Computed values

crystal	space group	case	theory	remark	result	observed
tetragonal SrMnSb2	P4/nmm	ε_biax = +0.75% in the (001) plane	PBEsol	-	largest local spin magnetic moment μ_spin 3.558 Bohr magnetons; strain energy per atom 0.847 meV/atom; mean biaxial stress (tension positive) 0.722 GPa	unstrained SrMnSb2 (orthorhombic Pnma): ordered moment 3.8 μB (for Mn, neutron diffraction)
rhombohedral Sc3VHf3N8	R-3m	-	PBEsol	-	mass per unit volume 8.057 g cm⁻³; mean nearest-neighbour distance 2.130 Å; cell length a 6.224 Å; lattice parameter c 15.36 Å; V-site bond length averaged over the 6 nearest neighbours 2.048 Å	-
orthorhombic Al4ZrGeSe10	Amm2	-	SevenNet-0 (machine-learned potential)	-	formation enthalpy -0.69 eV atom⁻¹	-
trigonal Sn2VSe5Te	P3m1	-	r2SCAN	doubtful: it includes the strain energy of another functional's geometry	formation enthalpy -0.44 eV atom⁻¹	-
orthorhombic ScHfAu4Si2	Amm2	ε_biax = -2.4% in the (001) plane	HSE12s+SOC	-	calculated VBM–CBM gap 0.00 eV	-
trigonal Mg4Hg2STe5	P3m1	under 1 GPa	rSCAN	-	calculated VBM–CBM gap 0.00 eV	-
orthorhombic Ba2SnSb2	Immm	-	MACE-MPA-0 (machine-learned potential)	-	lowest Γ-point phonon frequency excluding acoustic modes (imaginary reported as negative) 45.40 cm-1	-
rhombohedral Ba2PtCu	R3m	ε_biax = -1.5% in the (0001) plane	optB88-vdW	-	volume 36.0 Å3/atom	-
MoPt3Cu2	P4/mmm	-0.5% biaxial strain in the (001) plane	EAM (force field)	-	volume 13.8 Å3/atom	-
rhombohedral Ru2VCr2N5	R3m	-	PBEsol	doubtful	density of states N(E) averaged over approximately EF ± 0.2 eV 0.655 states/eV per atom; degree of spin polarisation around EF 8.11 %; largest local spin magnetic moment μ_spin 2.331 Bohr magnetons	-
orthorhombic Li2MgI4	Cmmm	-	LDA	-	volume 28.4 Å3/atom	-
MgCd2Sc6Al3	C2/m	-	r2SCAN	-	formation enthalpy -0.38 eV atom⁻¹	-
orthorhombic CClN	Pmmn	under 1.5 GPa	HSE06+D3	-	cell length a 3.672 Å; lattice constant b 5.408 Å; lattice parameter c 5.568 Å; mass per unit volume 1.846 g cm⁻³; mean nearest-neighbour distance 1.304 Å	CClN (Pmmn): a = 3.977, b = 5.684, c = 5.74 Å (diffraction, on the paper's own axes)
LiHfRhGe	F-43m	-	PBEsol	-	mass per unit volume 10.30 g cm⁻³; mean nearest-neighbour distance 2.664 Å; cell length a 6.152 Å; Rh-site bond length averaged over the 8 nearest neighbours 2.664 Å	-
tetragonal Pb4SnS3Se2	I4/mmm	under 2 GPa	r2SCAN	-	volume change -3.338 %	-
Re3Pt	Pm-3m	-	WC	-	density of states N(E) averaged over approximately EF ± 0.2 eV 0.870 states/eV per atom; ⟨vF⟩ 4.756 10⁵ m/s	-